Computed values

MACE-MPA-0 (machine-learned potential) predicts that lanthanum yttrium oxide (La3YO6) [P3m1, No. 156] (uniaxially strained by -3% along [1-100]) has a mean atomic volume of 15.9 Å³ per atom.

SevenNet-0 (machine-learned potential) gives barium tin titanium oxide (Ba2SnTiO6) [P4/mmm, No. 123] (biaxially strained by -1.5% in the (110) plane) a mean atomic volume of 13.6 Å³ per atom.

DFT (PBEsol) predicts that magnesium zinc oxide (Mg2Zn3O5) [Imm2, No. 44] (biaxially strained by +3.6% in the (010) plane) has a mean atomic volume of 12.4 Å³ per atom.

DFT (PBEsol) predicts that CaMgTe4 [P21/c] (remark: doubtful; without LO-TO splitting) has a highest-frequency Γ mode without LO–TO splitting of 203 cm⁻¹.

DFT (PBE) gives Ge3Si5 [Amm2] (+1% biaxial strain in the (100) plane) a hole eff. mass (directional harmonic avg.) of 0.143 m0, a strain energy of 2.411 meV per atom and a mean in-plane normal stress in the tension-positive convention of 1.762 GPa.

HSE06@PBE gives HfSe2 [P42/nmc] a calculated band gap of 0.95 eV. As measured, HfSe2 (P-3m1) has a band gap of 1.24 eV (300 K, transmittance and thermoreflectance).

DFT (PBE) gives PbCl2-type strontium fluoride (remark: doubtful: it includes the strain energy of another functional's geometry) a formation energy from the elements of -3.88 eV per atom. Experimentally, SrF2 (Fm-3m) has a formation enthalpy of -1215 kJ/mol (298 K).

DFT-LDA gives the Mn-Fe-Co compound MnFeCo6 [P4/mmm, No. 123] (-2.4% strain along [110], no Poisson relaxation) a net magnetic moment μ of 0.52 μB per atom.

HSE06@PBE predicts that MgZn2O3 [P3m1] (-2% biaxial strain in the (0001) plane) has a calculated band gap of 3.10 eV. In experiments on MgZn2O3 (alloy, P63mc), the band gap is 3.99 eV (film, optical transmission).

r2SCAN meta-GGA gives SnSiC2 [P-4m2, No. 115] (remark: doubtful: it includes the strain energy of another functional's geometry) a formation energy from the elements of 0.28 eV per atom.

r2SCAN meta-GGA predicts that Mn3NiSb3As5 [Pm, No. 6] (remark: not the ground state) has a mean density of states in a window of roughly ±0.4 eV centred on EF of 0.449 states/eV per atom, a spin polarization ratio near the Fermi energy of -30.28 % and a maximum site-projected spin moment of 2.457 μ_B.

DFT (PBEsol) gives defect chalcopyrite CdGa2Te4 [I-4] (-1% biaxial strain in the (100) plane) a mean atomic volume of 31.1 Å³ per atom. When unstrained CdGa2Te4 (I-4) is measured, the volume is 31.32 Å³/atom (diffraction).

DFT-LDA gives a sheet of CdCl2 (+1.6% biaxial strain in its plane) a valence band maximum below the vacuum level of 8.05 eV.

r2SCAN meta-GGA gives yttrium scandium gallium nitride (Y3ScGa2N6) [Pmmm, No. 47] a formation energy from the elements of -1.24 eV per atom.

HSE06@PBE predicts that PbSnSTe [C2/m] has a calculated band gap of 0.44 eV.

WC gives palladium nickel tin silicide (PdNi3Sn2Si2) [Pm, No. 6] (biaxially strained by -1.5% in the (001) plane, cell otherwise fixed) a mean density of states in a window of roughly ±0.2 eV centred on EF of 0.456 states/eV per atom, a strain energy of 6.556 meV per atom and a mean in-plane normal stress in the tension-positive convention of -4.835 GPa.

DFT (PBE) gives SnSi3O8 [Immm, No. 71] (biaxially strained by -2% in the (001) plane) a mean atomic volume of 8.9 Å³ per atom.

DFT (PBE) predicts that the Ta-Mo compound TaMo2 [Fmmm, No. 69] (biaxially strained by +1.5% in the (001) plane, cell otherwise fixed) has a mean density of states in a window of roughly ±0.2 eV centred on EF of 0.553 states/eV per atom, a strain energy of 11.47 meV per atom and a mean in-plane normal stress in the tension-positive convention of 7.360 GPa.

DFT (PBEsol) predicts that a 2D form of GaBCO has a lattice parameter along the a axis of 2.856 angstrom, an average nearest-neighbor distance of 1.754 angstrom and a thickness between the outermost atoms of 2.968 angstrom.

DFT (PBEsol) gives indium gallium nitride (InGaN2) [Cm, No. 8] (uniaxially strained by -3% along [001]) a calculated band gap of 0.68 eV. As measured, In0.5Ga0.5N (alloy, wurtzite, P63mc) has a band gap of 1.75 eV (film, 295 K, optical absorption).

PBE+U gives Cs4Cu3NiF12 [Im-3m] a formation energy from the elements of -2.34 eV per atom.

RPBE+SOC gives strontium hafnate [Amm2, No. 38] (under 10 GPa pressure) (remark: doubtful: it includes the strain energy of another functional's geometry) a H − H(R3m) of -0.020 meV per atom.

DFT (PBEsol) gives hafnium zirconium titanium oxide (Hf2ZrTiO8) [Pmm2, No. 25] (under 4.5 GPa pressure) a lattice parameter along the a axis of 3.507 angstrom, a length of lattice vector b of 7.016 angstrom, a lattice parameter c of 5.091 angstrom, a density ρ of 8.273 g/cm3 and an average nearest-neighbor distance of 2.003 angstrom.

HSE06@PBE gives magnesium aluminum tin oxide (MgAl2SnO6) [R32, No. 155] (under 4 GPa pressure) a calculated direct band gap of 3.363 eV.

DFT (PBE) predicts that CaPbHfTiO6 [I-4, No. 82] (biaxially strained by +1% in the (110) plane) has a strain energy of 2.220 meV per atom and a mean in-plane normal stress in the tension-positive convention of 2.780 GPa.

DFT (PBEsol) predicts that TaVO5 [I4mm] has a formation energy from the elements of -2.36 eV per atom.

HSE06 hybrid DFT predicts that Sc2O3 [R-3c] (-1% uniaxial strain along [0001]) has a calculated direct band gap of 6.230 eV. As measured, unstrained Sc2O3 (Ia-3) has a band gap of 6.3 eV.

r2SCAN meta-GGA gives the W-Mo-Pt compound WMoPt2 [Pm, No. 6] a lattice parameter along the a axis of 5.605 angstrom, a length of lattice vector b of 4.488 angstrom, a lattice parameter c of 5.607 angstrom, a density ρ of 18.13 g/cm3, an average nearest-neighbor distance of 2.740 angstrom and a β (conventional cell) of 119.5 °.

GLLB-SC predicts that rock-salt PbTe [Fm-3m] (-1.5% biaxial strain in the (110) plane, other dimensions held) has a calculated band gap of 1.33 eV. In experiments on unstrained PbTe (rock salt, Fm-3m), the band gap is 0.19 eV (4 K, earlier experiment).

AM05 gives NbSiC2 [R3m] a mean atomic volume of 12.1 Å³ per atom.

DFT (PBEsol) predicts that the Co-Pt-Cu compound CoPtCu [P3m1, No. 156] has a mean density of states in a window of roughly ±0.2 eV centred on EF of 0.927 states/eV per atom, an average vF of 3.687 10⁵ m/s, a spin polarization ratio near the Fermi energy of -62.69 % and a maximum site-projected spin moment of 1.730 μ_B.

PBE+rVV10L gives Hf4CAs4 [I4/mmm, No. 139] a calculated band gap of 0.00 eV.